First-principles data

When C$_{10}$H$_4$F$_3$NO$_2$S (P2$_1$/c) is calculated with r²SCAN+D3(BJ) (remark: without LO-TO splitting), the highest Γ-point phonon frequency is 3266 1/cm.

In the lab, CuCNS (Pbca) shows a volume of 16.53 Å³/atom (diffraction). When beta-CuCNS (P6$_3$mc) is calculated with SevenNet-0 (machine-learned potential), the atomic volume is 17.5 Å³/atom.

When Ga$_2$Sb$_4$N$_3$P$_3$ (P3m1) is calculated with PET-MAD-S 1.6 (machine-learned potential), the E$_{form}$ is 0.24 eV atom⁻¹.

When Sc2Hf2O7 (Fd-3m) is calculated with r²SCAN, the computed direct gap E$_g$,dir is 2.878 eV.

We ran GGA-PBEsol on MgGeAl$_2$In$_2$S$_8$ (Cm) and found that its atomic volume is 20.7 Å³/atom.

When TiTaO4 (Pnc2) is calculated with r²SCAN (remark: doubtful: the gap is so narrow that the bands may be crossed or inverted), the computed bandgap is 0.05 eV.

We ran r²SCAN on MgPd$_5$Al$_4$ (P4/mmm) (biaxially strained by -1% in the (100) plane) (remark: doubtful) and found that its energy relative to the unstrained structure is 1.291 meV atom⁻¹.

When Ta$_4$Ru$_5$Al (P4/mmm) is calculated with BEEF-vdW, the atomic volume is 15.6 Å³/atom.

When Au$_2$ZnO$_4$ (I4$_1$/a) is calculated with SCAN (remark: doubtful: it includes the strain energy of another functional's geometry), the E$_{form}$ is -0.66 eV atom⁻¹.

When Mg$_2$HfGeO$_6$ (R3) is calculated with r²SCAN, the atomic volume is 10.5 Å³/atom.

When Mn2Ru5RhGa4 (Cm) (+3% biaxial strain in the (010) plane) is calculated with GGA-PBEsol (remark: not the ground state), the length of lattice vector a is 8.651 Å, the cell length b is 5.824 Å, the lattice parameter c is 6.820 Å, the mass density is 10.16 g/cm³, the mean NN distance is 2.564 Å and the shortest center-to-vertex distance in the Ru coordination polyhedron is 2.539 Å.

We ran LDA on RuPt$_2$CoGe$_2$ (P$\bar{6}$m2) and found that its computed bandgap is 0.00 eV.